{"compound": "trigonal MgCdZnTe3", "space_group": "P3m1, no. 156", "method": "GW (G0W0@PBE)", "theoretical band gap [eV]": 1.9}
{"compound": "rhombohedral Sc2GaAlO6", "space_group": "R3, no. 146", "method": "PBE", "formation enthalpy [eV/atom]": -2.9}
{"compound": "Pb3SnRu2O9", "space_group": "P4/mmm", "method": "r2SCAN", "remark": "doubtful: it includes the strain energy of another functional's geometry", "formation enthalpy [eV/atom]": -1.2}
{"compound": "monoclinic AlGaHfMoO8", "space_group": "Cm, no. 8", "system": "ε_biax = -2.4% in the (010) plane", "method": "vdW-DF-C09", "average volume per atom [Å3/atom]": 12}
{"compound": "monoclinic Mg5CdO6", "space_group": "C2/m, no. 12", "method": "PBE", "remark": "doubtful", "directional harmonic mean hole mass ⟨1/m_h*⟩⁻¹ [m0]": 2.982}
{"compound": "tetragonal CsLaSn2S6", "space_group": "P4/mmm, no. 123", "method": "PET-OMat-S (machine-learned potential)", "elastic stiffness constant C44 [GPa]": 19.06, "Poisson's ratio (Voigt–Reuss–Hill average)": 0.312, "longitudinal wave velocity of the polycrystalline aggregate [km s⁻¹]": 4.338, "transverse elastic wave velocity in the polycrystal [km s⁻¹]": 2.265, "Debye temperature from elastic constants [K]": 255.0}
{"compound": "hexagonal CdSc2SnO6", "space_group": "P-6m2, no. 187", "method": "LDA", "average volume per atom [Å3/atom]": 13}
{"compound": "tetragonal WReO6", "space_group": "P4/mmm, no. 123", "method": "PET-MAD-S 1.6 (machine-learned potential)", "average volume per atom [Å3/atom]": 13}
{"compound": "wurtzite InN", "space_group": "P6_3mc, no. 186", "system": "ε_biax = +0.75% in the (0001) plane", "expt.": "InN (F-43m): highest zone-centre phonon = 457 cm⁻¹ (film, Raman scattering)", "method": "PBE+D3(BJ)", "remark": "without LO-TO splitting", "ω_max(Γ) [cm-1]": 537}
{"compound": "monoclinic Pb2ZrTiO6", "space_group": "Cm, no. 8", "method": "PBEsol", "theoretical band gap [eV]": 2.7}
{"compound": "trigonal InGa2BN4", "space_group": "P3m1, no. 156", "system": "at 4 GPa", "method": "PET-MAD-S 1.6 (machine-learned potential)", "average volume per atom [Å3/atom]": 11}
{"compound": "rhombohedral Ag5NCl2", "space_group": "R-3m, no. 166", "method": "PBEsol", "density of states N(E) averaged over approximately E_F ± 0.2 eV [states/eV per atom]": 0.256}
{"compound": "δ-TiH2", "space_group": "Fm-3m", "system": "-1.5% biaxial strain in the (110) plane", "method": "PET-OMat-S (machine-learned potential)", "lowest optical-branch frequency at the BZ center (negative for an imaginary mode) [cm-1]": 1067}
{"compound": "cubic V3Al2B", "space_group": "P4_132, no. 213", "method": "PBE", "lattice parameter a [Å]": 6.764}
{"compound": "SnCd2F6", "space_group": "Cmmm", "method": "PBE", "ρ [g/cm^3]": 5.719, "nearest-neighbor distance averaged over all atoms [Å]": 2.412, "lattice parameter a [Å]": 5.603, "unit cell dimension b [Å]": 16.82, "c-axis length [Å]": 5.638}
{"compound": "TaNb3S8", "space_group": "P2/m", "system": "-2% biaxial strain in the (001) plane", "method": "PBE+D3(BJ)", "lattice parameter a [Å]": 5.639, "unit cell dimension b [Å]": 3.259, "c-axis length [Å]": 12.10, "ρ [g/cm^3]": 5.413, "nearest-neighbor distance averaged over all atoms [Å]": 2.454, "shortest bond length from S to its first coordination sphere [Å]": 2.450}
{"compound": "trigonal Cd4Pb2S5Te", "space_group": "P3m1, no. 156", "method": "PBE", "m_e* [m0]": 0.26}
{"compound": "Zr4VN5", "space_group": "R-3m", "method": "PET-OMat-S (machine-learned potential)", "elastic stiffness constant C44 [GPa]": 159.8, "Poisson's ratio (Voigt–Reuss–Hill average)": 0.272, "longitudinal wave velocity of the polycrystalline aggregate [km s⁻¹]": 7.633, "transverse elastic wave velocity in the polycrystal [km s⁻¹]": 4.275, "Debye temperature from elastic constants [K]": 627.6}
{"compound": "orthorhombic Ti3CN2", "space_group": "Cmcm, no. 63", "method": "r2SCAN", "density of states N(E) averaged over approximately E_F ± 0.4 eV [states/eV per atom]": 0.344, "energy relative to the ordered Cmmm structure [meV/atom]": -2.198}
{"compound": "WHfSe4", "system": "two-dimensional crystal", "method": "vdW-DF-C09", "work function φ [eV]": 5.8}
{"compound": "beta-SnS", "expt.": "SnS (Pnma): formation enthalpy = -100 kJ/mol", "method": "PET-MAD-S 1.6 (machine-learned potential)", "remark": "doubtful: it includes the strain energy of another functional's geometry", "formation enthalpy [eV/atom]": -0.5}
{"compound": "HfTaSe4", "system": "sheet, +1% biaxial strain in its plane", "method": "PBE", "work function φ [eV]": 4.9}
{"compound": "InGaSTe", "space_group": "Pm", "method": "PBE", "remark": "doubtful", "directional harmonic mean hole mass ⟨1/m_h*⟩⁻¹ [m0]": 1.606}
{"compound": "rhombohedral AgNO3", "space_group": "R-3c, no. 167", "method": "MACE-MPA-0 (machine-learned potential)", "remark": "doubtful: it relaxed to a cell whose proportions differ from the given one's by over 8%", "Voigt–Reuss–Hill shear modulus [GPa]": 6.06, "Hill-averaged Young's modulus [GPa]": 17.07, "elastic stiffness constant C11 [GPa]": 47.03, "elastic stiffness constant C12 [GPa]": 31.70, "elastic stiffness constant C13 [GPa]": 25.06, "elastic stiffness constant C33 [GPa]": 30.89}